{"compound": "GeIn₄STe₆", "space_group": "P-3m1", "system": "lattice fixed to that of GeSc₄STe₆", "method": "r2SCAN+rVV10", "remark": "without LO-TO splitting", "highest zone-center phonon [cm-1]": 208}
{"compound": "RbBrF2", "space_group": "P63/mmc", "system": "+1% biaxial strain in the (0001) plane", "method": "DFT (LDA)", "calculated smallest direct gap [eV]": 2.794}
{"compound": "Pb₃S₃SeSn", "space_group": "Pmmm", "method": "DFT (PBEsol)", "formation energy [eV/atom]": -0.52}
{"compound": "Ag₂FeS₄Si", "space_group": "Fmm2", "method": "hybrid DFT (HSE06)", "magnetic moment [μB/atom]": 0.00}
{"compound": "CaCdK₂Sb₂", "space_group": "P-4m2", "method": "AM05", "remark": "doubtful", "static dielectric constant": 14.6}
{"compound": "As₂CaCu₂", "space_group": "P-3m1", "method": "PET-OMat-S (machine-learned potential)", "remark": "doubtful: the cell is unstable against strain in DFT", "elastic constant C44 [GPa]": 24.06, "Poisson's ratio (Hill average)": 0.318, "longitudinal speed of sound in a polycrystal [km/s]": 4.224, "transverse speed of sound in a polycrystal [km/s]": 2.184, "elastic Debye temperature [K]": 270.2}
{"compound": "Au₂Ba₄O₈Sr", "space_group": "I4/mmm", "method": "DFT (r2SCAN)", "electron effective mass [m_e]": 0.63}
{"compound": "MgTe", "space_group": "P3m1", "method": "hybrid DFT (HSE06)", "calculated smallest direct gap [eV]": 3.301, "observed": "MgTe (F-43m): band gap 3.6 eV"}
{"compound": "ClH₂I₃Y₂", "space_group": "P3m1", "method": "r2SCAN+D3(BJ)", "formation energy [eV/atom]": -1.71}
{"compound": "Ge₂Sn", "space_group": "P4/nmm", "system": "lattice fixed to that of Ni₂Sn", "method": "DFT (PBEsol)", "calculated band gap [eV]": 0.00}
{"compound": "NbRh5", "space_group": "Cmmm", "system": "-2.4% biaxial strain in the (001) plane", "method": "DFT (PBEsol)", "calculated band gap [eV]": 0.00}
{"compound": "IrO₂", "space_group": "P4₂/mnm", "system": "-3.6% (110) biaxial strain", "method": "DFT (r2SCAN)", "density of states within about 0.2 eV of the Fermi level [states/eV per atom]": 0.441, "Drude plasma energy (mean over directions) [eV]": 3.906, "resistivity times mean free path, ρλ (mean over directions) [10⁻¹⁶ Ω m²]": 12.19, "energy relative to the unstrained cell [meV/atom]": 70.00, "mean in-plane stress, positive in tension [GPa]": -31.41}